DFT results

Formula & Symmetry & Case & Functional & Remark & Result & experiment \\
\hline
Be4SO3 & Amm2 & +1% biaxial strain in the (001) plane & optB86b-vdW & - & calculated electronic band gap 3.08 eV & - \\
CsScTe$_{2}$ & R3m & - & PBEsol & - & formation energy -1.24 eV per atom & - \\
Mg$_{3}$N$_{4}$SnSr & Cm & under biaxial strain of +1.5% in the (001) plane & DD-r2SCANH & - & calculated smallest valence-to-conduction band gap at the same k-point 2.642 eV & - \\
BaLiSb & P$\bar{6}$m2 & - & WC & - & average electron effective mass 0.14 m_e & - \\
CVZr & I$\bar{4}$2d & - & PET-MAD-S 1.6 (machine-learned potential) & - & formation energy -0.48 eV per atom & - \\
Zr2As2O & C2/m & - & PBEsol & - & lowest optical phonon frequency at Γ (imaginary shown as negative) 90.01 cm-1 & - \\
Ba2MgTeO6 & Fm-3m & - & PBEsol & - & G$_{Hill}$ 79.99 GPa; Hill Young's modulus E$_{H}$ 197.8 GPa; elastic stiffness c11 206.1 GPa; elastic stiffness c12 84.75 GPa; elastic stiffness c44 96.23 GPa; VRH Poisson's ratio 0.237 & - \\
1T-vanadium diselenide & P$\bar{3}$m1 & under biaxial strain of -0.8% in the (0001) plane & LDA & doubtful & strain energy 1.375 meV atom⁻¹; average in-plane stress (σ$_{xx}$ + σ$_{yy}$)/2 (tensile > 0) -1.437 GPa & - \\
Pb3HgSe3Te & R3m & - & MACE-MPA-0 (machine-learned potential) & doubtful: the cell is unstable against strain in DFT & elastic stiffness c11 -2.74 GPa; elastic stiffness c12 101.9 GPa; elastic stiffness c13 35.74 GPa; elastic stiffness c33 60.54 GPa; elastic stiffness c44 -72.27 GPa & - \\
Cd$_{2}$Mg$_{2}$SSe$_{2}$Te & P1 & - & r2SCAN & - & average high-frequency dielectric constant 5.277; directionally averaged long-wavelength refractive index 2.297 & - \\
Ga5P2Sb3 & R3m & - & PBE0-1/3 & - & calculated electronic band gap 1.18 eV & GaP0.40Sb0.60 (alloy, zinc blende, F-43m): band gap = 1.04 eV (film, 300 K, spectroscopic ellipsometry) \\
Cu$_{2}$Ga$_{3}$ & P$\bar{3}$m1 & +1.5% strain applied along the [0001] axis & AM05 & - & volume per atom 14.9 Å³/atom & - \\
VB & Pnma & on the lattice of MnB & r2SCAN & - & density of states N(E) averaged over approximately E$_{F}$ ± 0.2 eV 0.219 states/eV per atom & - \\
Cu$_{4}$PdY & R3m & - & r2SCAN & - & crystallographic density D$_{x}$ 8.317 g/cc; average distance from each atom to its closest neighbor 2.582 Å; a-axis length 4.897 Å; unit-cell parameter c 12.96 Å; Cu-site bond distance averaged over the first neighbor shell 2.729 Å & - \\
As$_{3}$BiIn$_{4}$ & P$\bar{4}$3m & - & PBEsol & without LO-TO splitting & highest-frequency Γ mode without LO–TO splitting 198 cm-1 & - \\
HfPtGe & P-62m & - & PET-MAD-S 1.6 (machine-learned potential) & without LO-TO splitting & highest-frequency Γ mode without LO–TO splitting 250 cm-1 & - \\
Nb2Ni3Co & R-3m & at 7.5 GPa & HSE06 & - & calculated electronic band gap 0.00 eV & - \\
PdTi & P4/nmm & in the unit cell of TiAg & revTPSS & - & density of states N(E) averaged over approximately E$_{F}$ ± 0.2 eV 1.124 states/eV per atom; average Fermi velocity 2.313 10⁵ m/s & - \\
In$_{2}$NbRh$_{3}$ & P4/mmm & - & SevenNet-0 (machine-learned potential) & doubtful: it relaxed to a cell whose proportions differ from the given one's by over 8% & volume per atom 16.9 Å³/atom & - \\
Ba$_{3}$O$_{8}$Sb$_{2}$ & R$\bar{3}$m & under biaxial strain of +2.4% in the (0001) plane & HSE06 & - & calculated smallest valence-to-conduction band gap at the same k-point 4.628 eV; strain energy 5.968 meV atom⁻¹; average in-plane stress (σ$_{xx}$ + σ$_{yy}$)/2 (tensile > 0) 2.184 GPa & - \\
MoNTi & Pmn2$_{1}$ & - & r2SCAN & - & formation energy -0.99 eV per atom & - \\
Cu$_{3}$In & P6$_{3}$/mmc & - & HSE06 & - & calculated electronic band gap 0.00 eV & - \\
RbS$_{5}$Tl & Cm & - & HLE16 & - & average electron effective mass 1.48 m_e & - \\
Hf2Ir & I4/mmm & - & r2SCAN & without LO-TO splitting & highest-frequency Γ mode without LO–TO splitting 181 cm-1 & - \\
Ga$_{2}$In$_{3}$N$_{8}$Sc$_{3}$ & P2/m & - & PBEsol & doubtful & harmonic average of the effective mass of holes over crystal directions 0.472 m_e & - \\
HfSn$_{2}$ & Cmcm & (001) biaxial strain, ε$_{∥}$ = -2.25%, ε$_{⊥}$ = 0 & PBEsol & - & density of states N(E) averaged over approximately E$_{F}$ ± 0.2 eV 0.351 states/eV per atom; strain energy 14.88 meV atom⁻¹; average in-plane stress (σ$_{xx}$ + σ$_{yy}$)/2 (tensile > 0) -5.136 GPa & - \\
Ni5Ag & Cmmm & - & r2SCAN+rVV10 & - & density of states N(E) averaged over approximately E$_{F}$ ± 0.2 eV 1.257 states/eV per atom; spin polarization near the Fermi level -76.97 %; maximum local spin moment 0.773 Bohr magnetons & - \\
CoRu$_{5}$Ta$_{2}$ & I4/mmm & at 3 GPa & HSE06 & - & calculated electronic band gap 0.00 eV & - \\
Cu$_{2}$GeS$_{3}$TeZn & Cm & [001]–[010] shear strain: +1.5% & N12 & - & strain energy 0.527 meV atom⁻¹; tangential stress 0.559 GPa & - \\
AlAs$_{3}$Ga$_{3}$P & R3m & under biaxial strain of -2.4% in the (11$\bar{2}$0) plane & PBEsol & - & lowest optical phonon frequency at Γ (imaginary shown as negative) 47.29 cm-1 & - \\
CaIn2Ge2 & C2/m & - & PBEsol & - & a-axis length 7.653 Å; unit-cell parameter b 4.442 Å; unit-cell parameter c 7.179 Å; crystallographic density D$_{x}$ 5.646 g/cc; average distance from each atom to its closest neighbor 2.779 Å; Ge–neighbour distance averaged over the 7 closest atoms 2.891 Å & - \\
scandium(III) telluride (Sc$_{2}$Te$_{3}$) & R$\bar{3}$c & - & LDA & without LO-TO splitting & highest-frequency Γ mode without LO–TO splitting 274 cm-1 & - \\